Task: estimate the PET-OMat-S (machine-learned potential) result for HfFe2Ni3 (space group Imm2).
Answer: V/N 12.8 A^3/atom

Q: What does DFT-PBEsol give for Au1 Br6 Cs2 Cu1 (space group #139)?
A: The bulk modulus B_0 is 16 GPa.

Q: What does DFT-HSE06 give for a (100) film of RuIr2Co (about 8 Å thick ({110} on the underlying tetragonal axes), with Ni for the outermost Ru)?
A: The density of states within about 0.2 eV of the Fermi energy is 0.433 states/eV per atom, the spin polarization P close to the Fermi level is -39.83 % and the maximum spin magnetic moment on a single atom is 2.363 μB.

Q: What does DFT-r2SCAN give for a carbon-for-nitrogen substitution (site 4 of 4) in N3 Ti5 V1 (space group #65) (1 in 12)?
A: The density of states within about 0.4 eV of the Fermi energy is 0.511 states/eV per atom.

Task: estimate the DFT (LDA) result for the (100) surface plane of Ge1 Ni3 (space group #139) (9.0 Å film) (remark: doubtful: it includes the strain energy of another functional's geometry).
Answer: surface energy γ 2.36 J/m^2

Q: What does r²SCAN+rVV10 give for a lithium-for-bismuth substitution in trirutile-type MgBi₂O₆ (1 in 8)?
A: The total spin magnetic moment of the cell is 4.001 μB and the maximum spin magnetic moment on a single atom is 0.759 μB.

Q: What does TM give for the (110) surface of ZrRuSb (space group F-43m) (15.5 Å film)?
A: The work function Φ is 3.94 eV.

Task: estimate the SevenNet-l3i5 (machine-learned potential) result for a cobalt-for-manganese substitution (next to 10 Ir and 2 Mn) in Ir5 Mn3 (space group #65) (1 in 12).
Answer: substitution energy 0.76 eV

Task: estimate the DFT-PBEsol result for MnIr3 (space group P63/mmc) (remark: not the ground state).
Answer: formation energy from the elements -0.14 eV atom⁻¹

Q: What does DFT (LDA) give for a lead-for-antimony substitution in Ag1 Ba1 Sb1 Sr1 (space group #216) (1 in 8) (remark: doubtful: it includes the strain energy of another functional's geometry)?
A: The substitution energy is 0.94 eV.

Q: What does SevenNet-l3i5 (machine-learned potential) give for Ni2CuAl (space group I-4m2)?
A: The C44 is 82.66 GPa and the Poisson's ratio (Hill) is 0.370.

Task: estimate the MACE-MPA-0 (machine-learned potential) result for Au1 Pd2 V1 (space group #160).
Answer: C44 27.83 GPa, Poisson's ratio (Hill) 0.387, polycrystalline P-wave velocity 3.991 km/s, polycrystalline transverse sound velocity 1.715 km/s and Debye temperature from elastic constants 230.2 K

Q: What does N12 give for an indium-for-copper substitution in Cu₂ZnSnSe₄ (CZTSe) (space group #121) (1 in 10) (remark: doubtful)?
A: The substitution energy is 0.49 eV.

Task: estimate the AM05 result for RbKSb2S4 (space group C2).
Answer: effective mass of electrons 0.59 m_0

Task: estimate the DFT-r2SCAN result for an indium-for-palladium substitution in P1 Pd1 Sr1 (space group #198) (1 in 8).
Answer: density of states within about 0.4 eV of the Fermi energy 0.383 states/eV per atom

Task: estimate the DFT-r2SCAN result for C substituting for N (site 2 of 8) in Zn3In2Ge3N8 (space group Pm) (1 in 16).
Answer: substitution energy 2.11 eV

Task: estimate the DFT-PBEsol result for Ni1 O1 Zr3 (space group #63).
Answer: V/N 15.6 A^3/atom

Q: What does DFT-PBEsol give for Cd substituting for Zr in ZrGeO4 (space group I41/a) (1 in 4)?
A: The total spin magnetic moment of the cell is 2 μB and the maximum spin magnetic moment on a single atom is 0.190 μB.

Task: estimate the vdW-DF-cx result for GeSe₂ (germanium diselenide) (space group #92).
Answer: effective mass of electrons 0.59 m_0

Q: What does r²SCAN+D3(BJ) give for a neutral selenium vacancy defect (next to 6 In) in Bi2 In2 Se5 (space group #164) (36-atom cell, from the pure elements) (remark: doubtful)?
A: The defect formation enthalpy ΔH_f is 1.61 eV.

Q: What does EV93 give for Ba1 P2 Pd8 (space group #12)?
A: The density of states within about 0.4 eV of the Fermi energy is 0.433 states/eV per atom.

Q: What does DFT-PBEsol give for Cs3 K1 Ni1 O4 (space group #8)?
A: The V/N is 21.6 A^3/atom.

Q: What does MS-PBEl give for the (101) surface plane of Ga2 Hf1 Zr2 (space group #127) (11.5 Å film)?
A: The work function Φ is 3.57 eV.

Task: estimate the PET-OMat-S (machine-learned potential) result for Al1 In2 Sb3 (space group #8).
Answer: formation energy from the elements 0.03 eV atom⁻¹

Task: estimate the SOGGA result for a (100)-oriented slab of Au2 Co1 Zn5 (about 8 Å thick (on the ordered crystal's own axes), with Ag for the outermost Au).
Answer: work function Φ 4.44 eV

Q: What does SCAN+rVV10 give for the (100) surface of Pb2CdS3 (space group Imm2) (8.4 Å film) (remark: doubtful: it includes the strain energy of another functional's geometry)?
A: The surface energy γ is 0.40 J/m^2.

Q: What does r²SCAN+rVV10 give for the (001) surface plane of Ca₂SiO₄ (dicalcium silicate) (space group #15) (14.9 Å film)?
A: The CBM depth below vacuum is 2.26 eV.

Q: What does AM05 give for the (10-10) surface plane of Li1 Rh1 Se2 (space group #164) (9.8 Å film)?
A: The work function Φ is 5.01 eV.

Task: estimate the DD-RSH-CAM result for hexagonal yttrium indium oxide (space group #185).
Answer: calculated widest DOS gap near the Fermi level E_F 4.553 eV and calculated energy of the lowest unoccupied state relative to the highest occupied state 4.553 eV
Measurements on it find a band gap of 3.8 eV (powder, diffuse reflectance edge).

Task: estimate the DFT-HSE06 result for a neutral Co-on-Ni antisite in RhCo5Ni2 (space group Pmmn) (32-atom cell) (remark: doubtful: the cells may be in different spin or electronic states, so their differences needn't come from the stated change).
Answer: density of states within about 0.4 eV of the Fermi energy 0.282 states/eV per atom, spin polarization P close to the Fermi level -27.03 %, total spin magnetic moment of the cell 50.39 μB and maximum spin magnetic moment on a single atom 2.202 μB

Task: estimate the DFT-r2SCAN result for a neutral lithium vacancy defect in F2 H1 Li1 (space group #166) (32-atom cell, from the pure elements).
Answer: defect formation enthalpy ΔH_f 8.02 eV

Task: estimate the DFT-PBEsol result for a (001)-oriented slab of Ge1 S2 Sc3 (about 11 Å thick ({110} on the underlying cubic axes)).
Answer: work function Φ 2.83 eV